According to HSE06 hybrid DFT, Rb₃BaIO₆ [R-3c] has a calculated least direct gap of 3.63 eV. According to r2SCAN meta-GGA, CsTa₃Mo₆Si₁₈N₃₆ [P-6m2] has a magnetic moment of 0.00 μB per atom. According to r²SCAN+rVV10, RbAcS₂ [R-3m] has a bulk modulus of 39 GPa. At the r2SCAN meta-GGA level, Ni₂Pd₄Pt₃ [I4/mmm] shows a shear modulus of 77 GPa and a Young's modulus of 205 GPa. At the r2SCAN meta-GGA level, Zr₃Ge [P4₂/n] shows a shear modulus of 57 GPa and a Young's modulus of 147 GPa. At the r2SCAN meta-GGA level, UFeAs [Pnma] shows a shear modulus of 57 GPa and a Young's modulus of 145 GPa. At the HSE06 hybrid DFT level, lanthanum oxide iodide [I4/mmm] shows a calculated band gap of 4.80 eV. In the lab, LaOI (P4/nmm) shows an optical gap of 4.82 eV (powder, diffuse reflectance edge). According to r2SCAN meta-GGA, Li4Sc7Zr10N19 [P-3m1] has a volume of 11.4 Å³ per atom. According to HSE06+TS (on r²SCAN+D4's structures), orthorhombic BiSbSe3 [Pnma] (scheme: MBD-FI, parts: layers) has an exfoliation energy in HSE06+TS of 17.5 meV/Å². At the r2SCAN meta-GGA level, a (20-21)-oriented surface of NbNi₆Al [P6₃/mmc] (NM calculation) shows a surface energy of 2.48 J/m². At the r2SCAN meta-GGA level, hafnium digermanide [C2/m] shows a volume of 18.5 Å³ per atom. Experimentally, HfGe2 (Cmcm) has a volume of 18.03 Å³/atom (diffraction). At the r2SCAN meta-GGA level, delafossite palladium cobalt oxide shows a shear modulus of 97 GPa and a Young's modulus of 255 GPa. According to r2SCAN meta-GGA, Ca₃Zn₃W₂O₁₂ [Ia-3d] has a volume of 12.3 Å³ per atom. At the r2SCAN meta-GGA level, ordered GeTe₀.₅Se₀.₅ [P2/m] shows a calculated band gap of 0.19 eV. According to r2SCAN meta-GGA, Li3Mn3O8 [C2/c] has a volume of 9.5 Å³ per atom. According to r2SCAN meta-GGA, Ca₇Nb₂O₁₂ [P2/c] has a formation energy of -3.21 eV per atom. At the r²SCAN+U level, a (1-13)-oriented surface of Ni₇Co₂O₁₀ [P-1] shows an ionization energy of 5.21 eV. At the r2SCAN meta-GGA level, KPt₂Sn [Pmmn] shows a shear modulus of 18 GPa and a Young's modulus of 46 GPa. According to r²SCAN+rVV10, a (010)-oriented surface of ZnBeTe₂ [Pna2₁] has an ionization energy of 5.45 eV. According to r²SCAN+rVV10, the (120) surface of NbIn32Sn16Te15 [P-4] (remark: perhaps lowered by a distortion) has a surface energy of 0.48 J/m². According to r2SCAN meta-GGA, La2MnTaO6 [P21/c] has a magnetic moment of 0.40 μB per atom. At the RPBE level, a (116)-oriented surface of LaPt₂Si [I4₁/amd] (slab: large) shows an adsorption energy of H by RPBE of -0.33 eV, an adsorption energy of CO by RPBE of -0.81 eV and an adsorption energy of H less that of CO by RPBE of 0.48 eV. At the r²SCAN+rVV10 level, Ba₃Mg₄Ru₂ [I4/mcm] shows a formation energy of 0.26 eV per atom. At the r²SCANh level, CuV₂O₅ [P-1] (remark: the magnetic order is undecided) shows a magnetic moment of 0.12 μB per atom. According to HSE06 hybrid DFT, Ag₃VS₄ [P-43m] has a calculated band gap of 1.75 eV. According to r2SCAN meta-GGA, Ba3ZrTi2N6 [Pmmn] has a formation energy of -1.52 eV per atom. At the r2SCAN meta-GGA level, Ca2BeZn3P4 [P-3m1] shows a bulk modulus of 77 GPa. At the r2SCAN meta-GGA level, NaRhSi [P4/nmm] shows a volume of 18.4 Å³ per atom. According to r2SCAN meta-GGA, CaLa2Gd2MgSi2O12 [I41/acd] has a formation energy of -3.42 eV per atom. At the r2SCAN meta-GGA level, Ir9HgSn8Te2 [P-3m1] shows a formation energy of -0.22 eV per atom. At the r2SCAN meta-GGA level, NaZnGe [P4/nmm] shows a density of 4.42 g/cm³, an energy above competing phases of 35 meV/atom, a cohesive energy of 2.27 eV/atom and a states at Fermi level of 0.33 per eV per atom. At the r2SCAN meta-GGA level, a (10-10)-oriented surface of NiPt₂GaSb₂ [P6₃/mmc] shows an adsorption energy of H by r2SCAN of -0.41 eV.